Formula, Space group, System, Functional, Remark, Result, measured
NbAs2, C2/m, -, PBEsol, -, volume per atom 17.7 Å³ per atom, "volume = 18.01 Å³/atom (295 K, diffraction)"
hexagonal U₃O₈, -, -, rVV10+U, -, max. atomic spin moment m_s 0.849 Bohr magnetons, -
Co₂Se₃, #11, -, MACE-MPA-0 (machine-learned potential), without LO-TO splitting, highest optical phonon frequency at Γ 223 cm^-1, -
CsHgZn₃As₃, #25, -, PBEsol, -, wavenumber of the lowest-lying optical phonon at the Brillouin zone centre (negative if imaginary) -54.85 cm^-1; reflectance R at λ = 589 nm 46.11 %; real refractive index (589 nm) 4.302; extinction coefficient at 589 nm 1.954; real refractive index (193 nm) 0.908; extinction coefficient at 193 nm 1.939, -
Mg₂GdAg, #139, at a pressure of 1.5 GPa, r2SCAN, -, N(E) within ~0.4 eV of E_F 0.428 states/eV per atom; max. atomic spin moment m_s 7.051 Bohr magnetons, -
Zr₃TiSe₈, #65, -, r2SCAN, doubtful: the gap is so narrow that the bands may be crossed or inverted, calculated E_gap 0.14 eV, -
NiIn₂S₄, #82, -, PBEsol, -, E_f -0.41 eV per atom, -
LaNi₇O₁₂, #204, -, PET-OMat-S (machine-learned potential), -, volume per atom 9.9 Å³ per atom, -
Ni₇Pd₂, #189, -, HSE06, doubtful: the cell isn't fully relaxed, N(E) within ~0.2 eV of E_F 0.315 states/eV per atom; spin polarization P close to the Fermi level -36.11 %; max. atomic spin moment m_s 1.032 Bohr magnetons, -
Tl₂PdF₃Br, #38, -, PBEsol, -, volume per atom 21.7 Å³ per atom, -
PtNi₄Zn, #65, non-spin-polarized, PBEsol, -, volume per atom 11.6 Å³ per atom, -
Te₂As₂Se, #166, -, LDA, doubtful: it includes the strain energy of another functional's geometry, E_f -0.08 eV per atom, -
CrNi6As, P4/mmm, -, MACE-MPA-0 (machine-learned potential), -, C44 81.37 GPa; Poisson's ratio from the Hill-averaged bulk and shear moduli 0.328; polycrystalline P-wave velocity 5.732 km/s; aggregate shear-wave velocity V_S 2.898 km/s; Debye temperature from elastic constants 429.4 K, -
WIr₃, #221, -, LDA, -, N(E) within ~0.2 eV of E_F 0.680 states/eV per atom; mean carrier speed at the Fermi energy 4.777 10⁵ m/s, -
CH₃Cl₃Sn, #62, at a pressure of 2 GPa, HSE06+D3, -, volume per atom 17.4 Å³ per atom, "CH3Cl3Sn (Pnma) at ambient pressure: volume = 20.38 Å³/atom (293 K, diffraction)"
TiRu₄In, #216, -, r²SCAN+rVV10, -, volume per atom 15.5 Å³ per atom, -
GeTeF6, R-3, at 5 GPa, PBEsol, -, electron effective mass 0.85 m0, -
AuCu3-type LaSn₃, -, -, AM05, -, volume per atom 26.9 Å³ per atom, volume = 27.34 Å³/atom (diffraction)
Cs₂CrClBr₅, #107, (001) in-plane biaxial strain of -2.4%, r2SCAN, -, N(E) within ~0.2 eV of E_F 0.544 states/eV per atom; spin polarization P close to the Fermi level 62.50 %; max. atomic spin moment m_s 2.845 Bohr magnetons; strain energy E_s 2.573 meV/atom; mean in-plane stress (negative in compression) -0.683 GPa, -
ZrTi₂Si₃, #139, -, r2SCAN, -, N(E) within ~0.4 eV of E_F 0.628 states/eV per atom, -
orthorhombic SrCuO₂, -, -3.6% axial strain in the [001] direction, r2SCAN, -, N(E) within ~0.2 eV of E_F 0.172 states/eV per atom; strain energy E_s 12.61 meV/atom; applied uniaxial stress (σ > 0 for tension) -7.824 GPa, -
Mn₃P, #82, +1.6% axial strain along [001] at fixed cross-section, HSE06, -, magnetic moment per atom 2.28 Bohr magnetons per atom, -
AlS, #194, -, HSE06+D3(BJ), -, calculated E_gap 2.12 eV, -
Nb₃Pt₂, #139, -, r2SCAN, -, volume per atom 17.1 Å³ per atom, -